{"formula": "monoclinic Cd₂GeLi₄S₈Sn", "sg": "#6", "xc": "PBE", "atomic volume [Å³ per atom]": 22.9}
{"formula": "B1 AlN", "experimental value": "AlN (P63mc): volume 10.43 Å³/atom (diffraction)", "xc": "PBEsol", "atomic volume [Å³ per atom]": 8.3}
{"formula": "cubic GeSi₇", "sg": "#215", "xc": "GFN1-xTB (tight binding)", "atomic volume [Å³ per atom]": 22.3}
{"formula": "orthorhombic AuGe₄K₃", "sg": "#59", "experimental value": "volume 30.13 Å³/atom (diffraction)", "xc": "PBEsol", "atomic volume [Å³ per atom]": 29.6}
{"formula": "cubic CdS₄Zn₃", "sg": "#215", "xc": "Stillinger-Weber (force field)", "atomic volume [Å³ per atom]": 21.1}
{"formula": "orthorhombic HfO₃Sr", "sg": "#62", "xc": "PBEsol", "atomic volume [Å³ per atom]": 13.4}
{"formula": "monoclinic NbS₂Se₂W", "sg": "#8", "xc": "r2SCAN+D3(BJ)", "atomic volume [Å³ per atom]": 19.7}
{"formula": "t-HfO₂", "experimental value": "HfO2 (P21/c): volume 11.53 Å³/atom (diffraction)", "xc": "MACE-MPA-0 (machine-learned potential)", "atomic volume [Å³ per atom]": 11.3}